- tetragonal MgTl₄Te₃ (I4/mcm): r²SCAN+rVV10 V/N 30.5 A^3/atom
- tetragonal Au₂BaS₂ (I4₁/amd): r2SCAN V/N 27.1 A^3/atom; vs observed: volume 26.10 Å³/atom (293 K, diffraction)
- orthorhombic SnInO₃F (Amm2): r²SCAN+rVV10 V/N 12.8 A^3/atom
- K3Be2F7 (P-421m), no spin: r²SCAN+rVV10 V/N 16.3 A^3/atom
- hexagonal Zr₅SiSb₃ (P6₃/mcm): r2SCAN V/N 21.0 A^3/atom
- Rb3Lu2(AsO4)3 (R-3c): r2SCAN V/N 16.9 A^3/atom
- SrPd3Zn2 (P6/mmm): r2SCAN V/N 18.5 A^3/atom
- La6PbBi (Fm-3m): r2SCAN V/N 32.8 A^3/atom
- rhombohedral Cu₄RbPoS₂ (R3̄m): r2SCAN V/N 20.5 A^3/atom
- NaN3 (I4/mcm): r2SCAN V/N 12.7 A^3/atom
- CaPb3S4 (R-3m): r2SCAN V/N 25.9 A^3/atom
- hexagonal ZnAg₂TeI₂ (P6₃mc): r²SCAN+rVV10 V/N 32.0 A^3/atom
- monoclinic RbAuI₄O₁₂ (C2): r2SCAN V/N 17.0 A^3/atom; vs observed: volume 16.34 Å³/atom (293 K, diffraction)
- orthorhombic NbSbO₄ (Pnna): r2SCAN V/N 13.8 A^3/atom; vs observed: NbSbO4 (Pna21): volume 13.47 Å³/atom (diffraction)
- Rb2UO4 (I4/mmm): r2SCAN V/N 18.9 A^3/atom
- tetragonal Sn₂Na (P4/nmm): r2SCAN V/N 31.1 A^3/atom; vs observed: Sn2Na (C2/m): volume 28.91 Å³/atom (150 K, diffraction)
- B2 PdAl (Pm-3m): r2SCAN V/N 14.2 A^3/atom
- tetragonal gallium antimonate (I4₁md): HSE06 V/N 10.7 A^3/atom
- tetragonal NiLi₂NCl (P4/mmm): r2SCAN V/N 13.7 A^3/atom
- LiRuGa2 (Fm-3m): r2SCAN V/N 13.5 A^3/atom; vs observed: volume 14.03 Å³/atom (diffraction)
- rhombohedral CoLi₂O₂F (R3m), ISPIN = 1: r²SCAN+U V/N 8.2 A^3/atom
- CsCl-type ReTi: r2SCAN V/N 14.9 A^3/atom; vs observed: volume 15.16 Å³/atom (diffraction)
- LaCF (C2/m): r2SCAN V/N 16.6 A^3/atom
- tetragonal zirconium oxide sulfide (P4/nmm): r²SCAN+rVV10 V/N 13.7 A^3/atom; vs observed: ZrOS (P213): volume 15.40 Å³/atom (diffraction)